Calculated properties

According to r²SCAN, rhombohedral AlGa4P5 (space group R3m) (shear strain of +2.25% between the [11-20] and [1-100] directions) has a conduction-band effective mass of 0.36 m_0. At the GGA-PBE level, trigonal ZnBeSeTe (space group P3m1) (-1.5% isotropic strain within the (0001) plane) shows a lattice strain Δd/d0 of the (0001) planes of 0.629 %. According to GGA-PBEsol, tetragonal barium aluminum tantalate (space group P4/mmm) (remark: doubtful) has a harmonic average of the effective mass of holes over crystal directions of 1.477 m_0. At the GGA-PBE level, beta-quartz silicon(IV) oxide ((10-10) plane strained biaxially by +1.6%, remaining dimensions unchanged) (remark: doubtful) shows a harmonic average of the effective mass of holes over crystal directions of 2.788 m_0 and a strain energy of 6.371 meV per atom. According to RPBE, 4H-carborundum (space group P63mc) (+1.5% isotropic strain within the (0001) plane) (remark: without LO-TO splitting) has an ω_max(Γ) of 891 cm-1. Measurements on unstrained SiC (3-layer polytype, F-43m) find a highest zone-centre phonon of 795 cm⁻¹ (Raman). According to PET-OMAD-S (machine-learned potential), monoclinic InScN2 (space group Cm) has a lowest Γ-point phonon frequency excluding acoustic modes (imaginary reported as negative) of 114.0 cm-1. According to optB88-vdW, WMoGeSi3 (space group Amm2) (-1.5% uniaxial strain along [010]) (remark: doubtful) has an electronic density of states near the Fermi level (within about 0.2 eV) of 0.123 states/eV per atom. According to GGA-PBE, tetragonal ZrHfPb2O6 (space group P4/mmm) (remark: doubtful) has a conduction-band effective mass of 0.28 m_0.